Computed values

- tetragonal ordered AgCd$_{0.5}$Zn$_{0.5}$ (P4/mmm): r2SCAN+rVV10 shear elastic modulus 32 GPa, E-modulus 88 GPa
- rhombohedral ScNbNi$_2$Sn$_2$ (R3m): r2SCAN incompressibility 129 GPa
- rhombohedral ZnAlPS (11$\bar{2}$0) (R3m): r2SCAN ionization potential (IP) 6.1 eV
- tetragonal spinel Mn$_2$TiO$_4$: r2SCAN+U mean atomic volume 12 Å³/atom [experiment: volume = 11.64 Å³/atom (diffraction)]
- triclinic Ag$_{16}$Cd$_7$VSi$_8$O$_{32}$ (P1): HSE06 theoretical energy gap 0.0 eV
- dolomite-type SrSn(BO$_3$)$_2$ (R$\bar{3}$): r2SCAN crystal density 4.51 g/cc, formation energy ΔE$_{cp}$ relative to the most competing phases -17 meV atom⁻¹, crystal binding energy relative to isolated atoms 6.07 eV atom⁻¹
- monoclinic Sc$_3$MoN$_4$ (C2/m): r2SCAN mean atomic volume 11 Å³/atom
- orthorhombic Mg$_{15}$Hf$_{48}$MnN$_{16}$ (Fmm2): r2SCAN crystal density 10.82 g/cc, formation energy ΔE$_{cp}$ relative to the most competing phases 97 meV atom⁻¹, crystal binding energy relative to isolated atoms 5.88 eV atom⁻¹, density of states at the Fermi energy 0.52 per eV per atom